DFT results

According to HSE06, CsCaSbCl6 in P312 has an onset of the high-absorption region (α ≥ 10/μm) of 4.489 eV, a reflectivity at 589 nm of 7.674 %, a refractive index at a wavelength of 589 nm of 1.766, an Im(ñ) at 589 nm of 0.000, a refractive index at a wavelength of 193 nm of 2.393 and an Im(ñ) at 193 nm of 0.549.

According to PBE0, Yb4P2O in I4/mmm has an onset of the high-absorption region (α ≥ 10/μm) of 3.415 eV, a reflectivity at 589 nm of 20.75 %, a refractive index at a wavelength of 589 nm of 2.673, an Im(ñ) at 589 nm of 0.000, a refractive index at a wavelength of 193 nm of 2.166 and an Im(ñ) at 193 nm of 1.799.

According to r2SCAN+D4, SeO<sub>2</sub> in Pmc2<sub>1</sub>, #26 has an onset of the high-absorption region (α ≥ 10/μm) of 4.600 eV, a reflectivity at 589 nm of 12.26 %, a refractive index at a wavelength of 589 nm of 2.078, an Im(ñ) at 589 nm of 0.000, a refractive index at a wavelength of 193 nm of 2.179 and an Im(ñ) at 193 nm of 1.235. In experiments on SeO2 (P42/mbc), the refractive index is 1.76 (at 589 nm).

According to mTASK, AgYS2O8 in C2/m has an onset of the high-absorption region (α ≥ 10/μm) of 8.142 eV, a reflectivity at 589 nm of 4.341 %, a refractive index at a wavelength of 589 nm of 1.526, an Im(ñ) at 589 nm of 0.000, a refractive index at a wavelength of 193 nm of 1.673 and an Im(ñ) at 193 nm of 0.014.

At the GW (G0W0@HSE06) level, Y<sub>2</sub>ScGaO<sub>6</sub> in R-3, #148 shows an onset of the high-absorption region (α ≥ 10/μm) of 7.276 eV, a reflectivity at 589 nm of 10.47 %, a refractive index at a wavelength of 589 nm of 1.957, an Im(ñ) at 589 nm of 0.000, a refractive index at a wavelength of 193 nm of 2.376 and an Im(ñ) at 193 nm of 0.000.

According to r2SCAN, KCO2H in Cmcm (+1% biaxial strain in the (100) plane) has an onset of the high-absorption region (α ≥ 10/μm) of 5.997 eV, a reflectivity at 589 nm of 4.712 %, a refractive index at a wavelength of 589 nm of 1.554, an Im(ñ) at 589 nm of 0.000, a refractive index at a wavelength of 193 nm of 1.984 and an Im(ñ) at 193 nm of 0.654.

According to PBEsol, Al3GaNPAs2 in Cm has an onset of the high-absorption region (α ≥ 10/μm) of 2.279 eV, a reflectivity at 589 nm of 34.18 %, a refractive index at a wavelength of 589 nm of 3.786, an Im(ñ) at 589 nm of 0.321, a refractive index at a wavelength of 193 nm of 1.628 and an Im(ñ) at 193 nm of 2.754.

At the MVS level, K<sub>2</sub>TiBr<sub>4</sub>I<sub>2</sub> in C2/m, #12 (under 6 GPa) shows an onset of the high-absorption region (α ≥ 10/μm) of 1.600 eV, a reflectivity at 589 nm of 24.52 %, a refractive index at a wavelength of 589 nm of 2.322, an Im(ñ) at 589 nm of 1.127, a refractive index at a wavelength of 193 nm of 1.826 and an Im(ñ) at 193 nm of 0.538.

According to PBEsol, BaSeF<sub>6</sub> in C2, #5 has an onset of the high-absorption region (α ≥ 10/μm) of 4.405 eV, a reflectivity at 589 nm of 8.905 %, a refractive index at a wavelength of 589 nm of 1.851, an Im(ñ) at 589 nm of 0.000, a refractive index at a wavelength of 193 nm of 1.857 and an Im(ñ) at 193 nm of 0.285.

At the r2SCAN+rVV10 level, Sr2Ca2Bi2Se in I4/mmm (at 4 GPa) shows an onset of the high-absorption region (α ≥ 10/μm) of 1.596 eV, a reflectivity at 589 nm of 35.96 %, a refractive index at a wavelength of 589 nm of 3.741, an Im(ñ) at 589 nm of 0.942, a refractive index at a wavelength of 193 nm of 1.185 and an Im(ñ) at 193 nm of 1.710.

At the HSE06 level, Cd2Zn3S4Te in R3m shows an onset of the high-absorption region (α ≥ 10/μm) of 3.345 eV, a reflectivity at 589 nm of 19.12 %, a refractive index at a wavelength of 589 nm of 2.553, an Im(ñ) at 589 nm of 0.042, a refractive index at a wavelength of 193 nm of 2.575 and an Im(ñ) at 193 nm of 1.860.

According to PBEsol, Ag<sub>6</sub>Si<sub>2</sub>O<sub>7</sub> in P2/c, #13 (-1.5% [010] uniaxial strain) has an onset of the high-absorption region (α ≥ 10/μm) of 1.709 eV, a reflectivity at 589 nm of 22.26 %, a refractive index at a wavelength of 589 nm of 2.598, an Im(ñ) at 589 nm of 0.650, a refractive index at a wavelength of 193 nm of 1.874 and an Im(ñ) at 193 nm of 0.975.

According to B3PW91, Pb3O4 in Pbam has an onset of the high-absorption region (α ≥ 10/μm) of 3.496 eV, a reflectivity at 589 nm of 17.40 %, a refractive index at a wavelength of 589 nm of 2.431, an Im(ñ) at 589 nm of 0.000, a refractive index at a wavelength of 193 nm of 2.636 and an Im(ñ) at 193 nm of 1.331. In the lab, Pb3O4 (P42/mbc) shows a refractive index of 2.42 (at 671 nm, mineralogical index in lithium light).

According to r2SCAN, MgCd2HgS4 in I-42m (+0.8% uniaxial strain along [100]) has an onset of the high-absorption region (α ≥ 10/μm) of 2.975 eV, a reflectivity at 589 nm of 19.84 %, a refractive index at a wavelength of 589 nm of 2.581, an Im(ñ) at 589 nm of 0.238, a refractive index at a wavelength of 193 nm of 2.413 and an Im(ñ) at 193 nm of 1.385.

According to r2SCAN, Ca3In2O6 in I4/mmm (at 3 GPa) has an onset of the high-absorption region (α ≥ 10/μm) of 4.463 eV, a reflectivity at 589 nm of 11.76 %, a refractive index at a wavelength of 589 nm of 2.044, an Im(ñ) at 589 nm of 0.000, a refractive index at a wavelength of 193 nm of 2.417 and an Im(ñ) at 193 nm of 0.834.

At the HSEsol level, ScHSSe in Cmc2<sub>1</sub>, #36 (+1% isotropic strain within the (010) plane) shows an onset of the high-absorption region (α ≥ 10/μm) of 3.074 eV, a reflectivity at 589 nm of 18.64 %, a refractive index at a wavelength of 589 nm of 2.519, an Im(ñ) at 589 nm of 0.000, a refractive index at a wavelength of 193 nm of 1.726 and an Im(ñ) at 193 nm of 1.352.

According to HSE06, cubic Si<sub>3</sub>N<sub>4</sub> (+1.5% isotropic strain within the (111) plane) has an onset of the high-absorption region (α ≥ 10/μm) of 7.116 eV, a reflectivity at 589 nm of 13.32 %, a refractive index at a wavelength of 589 nm of 2.149, an Im(ñ) at 589 nm of 0.000, a refractive index at a wavelength of 193 nm of 2.546 and an Im(ñ) at 193 nm of 0.046. In experiments on unstrained Si3N4 (amorphous), the refractive index is 2.05 (298 K).

According to HSE06, Na<sub>2</sub>Li<sub>2</sub>TiS<sub>2</sub>O<sub>2</sub> in C2/m, #12 has an onset of the high-absorption region (α ≥ 10/μm) of 2.812 eV, a reflectivity at 589 nm of 21.45 %, a refractive index at a wavelength of 589 nm of 2.691, an Im(ñ) at 589 nm of 0.281, a refractive index at a wavelength of 193 nm of 2.143 and an Im(ñ) at 193 nm of 0.973.

According to CAM-B3LYP, ordered Mg<sub>0.5</sub>Cd<sub>0.5</sub>S<sub>0.75</sub>Se<sub>0.25</sub> in Pmm2, #25 has an onset of the high-absorption region (α ≥ 10/μm) of 5.846 eV, a reflectivity at 589 nm of 10.07 %, a refractive index at a wavelength of 589 nm of 1.930, an Im(ñ) at 589 nm of 0.000, a refractive index at a wavelength of 193 nm of 2.429 and an Im(ñ) at 193 nm of 0.181.

At the HSE06 level, rhombohedral WMnAg2O6 in R3 shows an onset of the high-absorption region (α ≥ 10/μm) of 2.877 eV, a reflectivity at 589 nm of 21.27 %, a refractive index at a wavelength of 589 nm of 2.712, an Im(ñ) at 589 nm of 0.000, a refractive index at a wavelength of 193 nm of 1.784 and an Im(ñ) at 193 nm of 1.294.

At the GW (G0W0@HSE06) level, Ga<sub>8</sub>N<sub>2</sub>AsP<sub>3</sub>Sb<sub>2</sub> in C2, #5 shows an onset of the high-absorption region (α ≥ 10/μm) of 2.715 eV, a reflectivity at 589 nm of 32.28 %, a refractive index at a wavelength of 589 nm of 3.631, an Im(ñ) at 589 nm of 0.058, a refractive index at a wavelength of 193 nm of 1.972 and an Im(ñ) at 193 nm of 2.741.

At the DD-PBE0 level, CO<sub>2</sub> in R-3m, #166 (under 0.5 GPa) (remark: doubtful: the result may have an error that comes from the set-up or the analysis) shows an onset of the high-absorption region (α ≥ 10/μm) of 13.71 eV, a reflectivity at 589 nm of 2.965 %, a refractive index at a wavelength of 589 nm of 1.416 and a refractive index at a wavelength of 193 nm of 1.466. In experiments on CO2 (solid, Pa-3) at ambient pressure, the refractive index is 1.41 (at 589 nm).

According to mBEEF, monoclinic InTaO<sub>4</sub> has an onset of the high-absorption region (α ≥ 10/μm) of 4.662 eV, a reflectivity at 589 nm of 13.88 %, a refractive index at a wavelength of 589 nm of 2.188, an Im(ñ) at 589 nm of 0.000, a refractive index at a wavelength of 193 nm of 2.197 and an Im(ñ) at 193 nm of 1.458.

According to PBEsol, InSO3H in P-1 (on the lattice of InSeO3H) has an onset of the high-absorption region (α ≥ 10/μm) of 3.260 eV, a reflectivity at 589 nm of 14.21 %, a refractive index at a wavelength of 589 nm of 2.191, an Im(ñ) at 589 nm of 0.181, a refractive index at a wavelength of 193 nm of 1.957 and an Im(ñ) at 193 nm of 0.988.

At the DD-RSH-CAM level, BaSb<sub>2</sub>Nb<sub>2</sub>O<sub>9</sub> in I4/mmm, #139 shows an onset of the high-absorption region (α ≥ 10/μm) of 4.848 eV, a reflectivity at 589 nm of 16.54 %, a refractive index at a wavelength of 589 nm of 2.371, an Im(ñ) at 589 nm of 0.000, a refractive index at a wavelength of 193 nm of 3.075 and an Im(ñ) at 193 nm of 1.431.

According to HSE06, BiInO3 in Pna21 (+2.25% biaxial strain in the (100) plane) has an onset of the high-absorption region (α ≥ 10/μm) of 4.340 eV, a reflectivity at 589 nm of 15.56 %, a refractive index at a wavelength of 589 nm of 2.303, an Im(ñ) at 589 nm of 0.000, a refractive index at a wavelength of 193 nm of 2.195 and an Im(ñ) at 193 nm of 1.365.

According to LAK, ordered SnS<sub>0.4</sub>Se<sub>0.2</sub>Te<sub>0.4</sub> in I4mm, #107 (remark: doubtful) has an onset of the high-absorption region (α ≥ 10/μm) of 0.844 eV.

At the HSE06+D3 level, SbNO<sub>2</sub>F<sub>6</sub> in Cmmm, #65 (under 8 GPa) shows an onset of the high-absorption region (α ≥ 10/μm) of 6.901 eV, a reflectivity at 589 nm of 4.404 %, a refractive index at a wavelength of 589 nm of 1.531, an Im(ñ) at 589 nm of 0.000, a refractive index at a wavelength of 193 nm of 1.804 and an Im(ñ) at 193 nm of 0.017.

According to r2SCAN, ordered Zn<sub>2</sub>Si<sub>0.5</sub>Ge<sub>0.5</sub>O<sub>4</sub> in C2/m, #12 has an onset of the high-absorption region (α ≥ 10/μm) of 4.455 eV, a reflectivity at 589 nm of 10.59 %, a refractive index at a wavelength of 589 nm of 1.965, an Im(ñ) at 589 nm of 0.000, a refractive index at a wavelength of 193 nm of 2.154 and an Im(ñ) at 193 nm of 0.321.

According to DD-r2SCANH, RbAgSiCl<sub>6</sub> in P312, #149 (under 2 GPa) has an onset of the high-absorption region (α ≥ 10/μm) of 8.207 eV, a reflectivity at 589 nm of 5.985 %, a refractive index at a wavelength of 589 nm of 1.648, an Im(ñ) at 589 nm of 0.000, a refractive index at a wavelength of 193 nm of 1.818 and an Im(ñ) at 193 nm of 0.015.

At the HSE06 level, ZnInAsSe in R3m (+4.5% biaxial strain in the (0001) plane, other dimensions held) shows an onset of the high-absorption region (α ≥ 10/μm) of 2.290 eV, a reflectivity at 589 nm of 26.74 %, a refractive index at a wavelength of 589 nm of 3.093, an Im(ñ) at 589 nm of 0.367, a refractive index at a wavelength of 193 nm of 1.582 and an Im(ñ) at 193 nm of 2.004.

According to DD-r2SCANH, Ag3CuS2 in I41/a (+1.6% biaxial strain in the (001) plane, other dimensions held) has an onset of the high-absorption region (α ≥ 10/μm) of 2.648 eV, a reflectivity at 589 nm of 28.27 %, a refractive index at a wavelength of 589 nm of 3.267, a refractive index at a wavelength of 193 nm of 1.960 and an Im(ñ) at 193 nm of 1.718.